Compound; Space group; Case; Functional; V/N [Å³/atom]; measured
zirconium germanate; Cmmm, no. 65; +0.8% isotropic strain within the (010) plane; HSE; 11.2; unstrained ZrGeO4 (I41/a): volume = 10.41 Å³/atom (diffraction)
Y3InO; Pm-3m, no. 221; -; r²SCAN; 21.7; -
Ir3RhCu; Cm, no. 8; -; GGA-PBEsol; 13.5; -
Bi2ScAlO6; R3, no. 146; -; WC; 12.3; -
Sn2Ge3S2Te3; Cm; +0.5% uniaxial strain along [100]; PET-MAD-S 1.6 (machine-learned potential); 27.4; -
Rh7Ga; Fm-3m, no. 225; ε_[001] = +2.4%, uniaxial; mBEEF; 13.6; -
Zn3HgS4; P-43m; -; r²SCAN; 21.0; -
Zr3SSe5; P3m1, no. 156; -; rVV10; 25.5; -
gamma′-TiCo3; -; +2.4% isotropic strain within the (110) plane; GGA-PBEsol; 11.5; unstrained TiCo3 (Pm-3m): volume = 11.38 Å³/atom (diffraction)
tetragonal PbTiO3; P4mm; -2.4% uniaxial strain along [100]; AM05; 12.9; unstrained PbTiO3 (P4mm): volume = 12.67 Å³/atom (158 K, diffraction)
Ba4SbICl4; Cm; -; r²SCAN; 39.0; -
CdZn3SeTe3; Pmm2; -; r2SCAN+rVV10; 28.1; -
MgSbS2Br; C2/m, no. 12; -; r²SCAN; 23.8; -
AlB2N2P; I-4m2, no. 119; ε_[001] = +3%, uniaxial; MS2; 9.4; -
HfPdAgSn; F-43m, no. 216; -; PBEsol+SOC; 18.0; -
ordered Rb0.5Na0.5HI2; I222, no. 23; -; GGA-PBEsol; 34.4; -